First-principles data

Ga2GeSe (#122), at 2 GPa | MACE-MPA-0+D3(BJ) (machine-learned potential) | volume: 23.0 Å³/atom
HfSnS4 (#12) | r2SCAN+D3(BJ) | volume: 23.1 Å³/atom
TiTa2W3 (#35) | r2SCAN meta-GGA | volume: 16.7 Å³/atom
ordered Ba0.75Ca0.25S (#65) | r2SCAN+D3(BJ)+SOC | volume: 30.2 Å³/atom
CsZnTlF4 (#107), +2% uniaxial strain along [001] | r2SCAN+SOC | volume: 18.5 Å³/atom
antiperovskite Ca3SnO | rSCAN | volume: 22.4 Å³/atom; vs experiment: volume 22.59 Å³/atom (diffraction)
zinc blende indium phosphide (#216) | HSE06 hybrid DFT | volume: 25.7 Å³/atom; vs experiment: volume 25.03 Å³/atom (diffraction)
barium nitride hydride (#160) | PET-MAD-S 1.6+D3(BJ) (machine-learned potential) | volume: 23.0 Å³/atom; vs experiment: Ba2NH (R-3m): volume 23.97 Å³/atom (293 K, diffraction)
Ca2AuAs (#225) | r2SCAN meta-GGA | volume: 23.6 Å³/atom
SrSiO3 (Pm-3m) | DFT (PBEsol) | volume: 9.7 Å³/atom; vs experiment: SrSiO3 (C2/c): volume 14.87 Å³/atom (293 K, diffraction)
BeCdSn2Sb2As2 (#42) | DFT (PBEsol) | volume: 27.6 Å³/atom
Ag2ScGaSSe3 (#1) | DFT (PBEsol) | volume: 24.5 Å³/atom
α-diplatinum silicide, -2.4% biaxial strain in the (100) plane | HSE12 | volume: 14.9 Å³/atom; vs experiment: unstrained Pt2Si (I4/mmm): volume 15.49 Å³/atom (diffraction)
MgMnCo2 (P4/mmm), -1.5% biaxial strain in the (001) plane | DFT (PBEsol) | volume: 11.9 Å³/atom
Cu2ZnSiSTe3 (Cm) | optB88-vdW | volume: 25.0 Å³/atom
TeCl (#12) | r2SCAN+D3(BJ)-ATM | volume: 29.9 Å³/atom